formula & space group & system & method & remark & result & experiment \\
\hline
yttrium titanium nitride Y₄TiN₅ & I4/m & - & PET-MAD-S 1.6 (machine-learned potential) & - & bulk modulus B_0 162 GPa & - \\
Ta2Nb2SiC2 & R3m & +2.4% biaxial strain in the (0001) plane & PBEsol & - & electronic density of states near the Fermi level (within about 0.2 eV) 0.518 states/eV per atom; direction-averaged in-plane stress σ_ip (positive for tension) 6.494 GPa & - \\
Hf3Zr3N2 & R32 & at 3 GPa & r2SCAN & - & unit-cell edge length a 5.570 Å; c-axis lattice parameter 15.55 Å; theoretical density 9.985 g/cm3; nearest-neighbor distance averaged over all atoms 2.230 Å; minimum first-shell distance around Hf 2.209 Å; distance from Hf to its farthest first-shell neighbor 2.209 Å & - \\
vanadium nickel silicide VNi₂Si₃ & P4̄m2 & - & PBEsol+SOC & - & electronic density of states near the Fermi level (within about 0.4 eV) 0.661 states/eV per atom & - \\
CdLi₂SiSe₃Te & Cm & - & HSE06 & - & calculated min. direct gap 2.509 eV; reciprocal of the direction-averaged inverse hole effective mass 0.964 m₀ & - \\
lanthanum ruthenium silicide La₃RuSi & Pm3̄m & - & AM05 & - & electronic density of states near the Fermi level (within about 0.2 eV) 0.567 states/eV per atom & - \\
Co-Pt compound CoPt₃ & Pm3̄m & +1.5% [110] uniaxial strain & r2SCAN & - & net spin moment 0.77 μB per atom & unstrained Co0.25Pt0.75 (Pm-3m): saturation moment per atom 0.7 μB \\
Nb-Co-Ni-Al compound NbCoNiAl & F4̄3m & (001) biaxial strain, ε = -0.5% & PBEsol & - & atomic volume 12.8 Å3/atom & - \\
Co-Mo compound Co₃Mo & P6₃/mmc & fixed Co₃Ni cell & AM05 & - & net spin moment 0.00 μB per atom & - \\
CBr₂Te₄ & Pna2₁ & - & r2SCAN0 & - & calculated band gap 2.13 eV & - \\
Cd3PtAu2 & P4/mmm & - & PBEsol & - & atomic volume 17.7 Å3/atom & - \\
W-Ru-Cu-Ni compound W₂Ru₂Cu₃Ni & Cmmm & - & r2SCAN & - & theoretical density 13.07 g/cm3; nearest-neighbor distance averaged over all atoms 2.558 Å & - \\
indium gallium aluminum antimonide InGaAl₂Sb₄ & P222 & - & MACE-MPA-0 (machine-learned potential) & doubtful: the cell is unstable against strain in DFT & bulk modulus B_0 48 GPa & - \\
calcium cadmium hydride Ca₂CdH₆ & I4/mmm & - & WC & - & atomic volume 10.9 Å3/atom & - \\
Pb₄CdS₄Se & R3m & - & PET-OMAD-S (machine-learned potential) & - & elastic modulus C44 33.56 GPa; VRH Poisson's ratio 0.328; longitudinal sound velocity v_l (polycrystalline) 3.333 km s⁻¹; S-wave velocity of the polycrystalline material 1.688 km s⁻¹; elastic-constant Debye temperature T_D 192.8 K & - \\
Cu-Zn compound Cu₄Zn₃ & Immm & - & PBEsol & - & calculated band gap 0.00 eV & - \\